[DFT-r2SCAN] YGa6AlN8 (P-42m): volume = 12 Å³ per atom
[DFT-r2SCAN] ZnBeHgTe3 (P3m1, no. 156): volume = 29 Å³ per atom
[DFT-PBEsol] FeAsTe (P21/c), -1% uniaxial strain along [010]: volume = 17 Å³ per atom
[DFT-PBEsol] Mg4S2SeTe (Pm): volume = 26 Å³ per atom
[r²SCAN+SOC] Ir2Hf2Ca (Fmmm, no. 69): volume = 22 Å³ per atom
[DFT-r2SCAN] Ag2ZnSiS2Te2 (Fmm2): volume = 25 Å³ per atom
[SOGGA] Al3Ga2BiAs6 (P3m1, no. 156): volume = 24 Å³ per atom
[MACE-MPA-0 (machine-learned potential)] AlZnRh2 (Fm-3m, no. 225): volume = 14 Å³ per atom
[DFT-HSE06] AgFeO2 (silver ferrite) (I-42d, no. 122): volume = 14 Å³ per atom [observed: AgFeO2 (R-3m): volume 12.39 Å³/atom (diffraction)]
[BEEF-vdW] Sn3Ge4C (P3m1, no. 156): volume = 25 Å³ per atom
[DFT-HSE06] AlSc5YN7 (R3m, no. 160), under uniaxial strain of -2% in the [1-100] direction: volume = 11 Å³ per atom
[DFT-PBEsol] NaBiTi2O6 (Pmm2) (remark: doubtful: it relaxed to a cell whose proportions differ from the given one's by over 8%): volume = 12 Å³ per atom